DFT results

Ca$_{5}$Cu$_{2}$In (space group Fmmm), neutral In antisite on the Ca site (14-fold site), supercell size: 32 atoms, reference: pure elements
functional: PET-OMat-S (machine-learned potential)
formation energy: -0.42 eV

PdSbSr (space group P$\bar{6}$m2), (11$\bar{2}$0) facet, thickness t = 9.1 Å
functional: HISS+SOC
density of states within about 0.2 eV of the Fermi level: 0.544 states/eV per atom

Sc$_{2}$SeSn (space group R$\bar{3}$m)
functional: DFT-PBEsol
volume: 21.7 Å³/atom

Ag$_{8}$Mn (space group I4/mmm)
functional: BEEF-vdW
remark: doubtful: it includes the strain energy of another functional's geometry
formation energy: 0.13 eV/atom

AlMoRu (space group I4mm), (1 1 0) facet, thickness t = 10.4 Å
functional: BEEF-vdW
theoretical band gap: 0.00 eV

CaCl$_{3}$Rb (space group P4/mbm), (1 0 1) facet, thickness t = 4.4 Å
functional: DFT (LDA)
theoretical band gap: 4.92 eV

B$_{2}$Ni$_{3}$Pt (space group Fmm2)
functional: PET-OMat-S (machine-learned potential)
volume: 9.7 Å³/atom

rock-salt NZr
functional: DFT-PBEsol
volume: 11.8 Å³/atom
observed: volume 11.99 Å³/atom (diffraction)

stannite Cu2HgSiTe4 (space group I-42m), Sb substituting for Cu, 1 in 8
functional: hybrid DFT (HSE06)
theoretical gap between filled and empty levels: 0.000 eV

Ge$_{5}$Sb$_{3}$ (space group Pm$\bar{3}$m)
functional: DFT (LDA)
bulk modulus: 72 GPa

AlCrFeHf (space group F$\bar{4}$3m)
functional: DFT (r2SCAN)
largest spin moment on one atom: 3.344 μB

B$_{3}$Ru$_{2}$ (space group P6$_{3}$/mmc), Pd atom occupying a Ru lattice site, 1 out of 16
functional: DFT (r2SCAN)
lattice constant a: 2.923 Å
lattice constant c: 12.73 Å
mean distance from the doped site to its 7 nearest neighbours: 2.230 Å
change in volume per atom: 0.717 %

3R β-CuCNS (space group R3m), W substituting for Cu, 1 in 8
functional: DFT-PBEsol
remark: doubtful: the moment doesn't fit the electron count, so bands are partly filled on this k-mesh
theoretical widest gap near the Fermi level: 0.355 eV
theoretical gap between filled and empty levels: 0.000 eV
observed: undoped CuCNS (beta, hexagonal (rhombohedral), R3m): band gap 3.6 eV (powder, UV-visible absorption)

V (space group Pm-3n), (001) surface, 4.1 Å film
functional: DFT-PBEsol
work function: 4.41 eV
observed: V (Im-3m): work function 4.12 eV (thermionic)

Pd2Cu3Ga8 (space group Cmmm), Si substituting for Ga (next to 4 Cu, 4 Ga and 2 Pd), 1 in 16
functional: r2SCAN+SOC
remark: doubtful: it includes the strain energy of another functional's geometry
substitution energy: 0.39 eV

Nb5Mo (space group P4/mmm), (110) surface, 9.2 Å film
functional: SOGGA
density of states within about 0.2 eV of the Fermi level: 1.175 states/eV per atom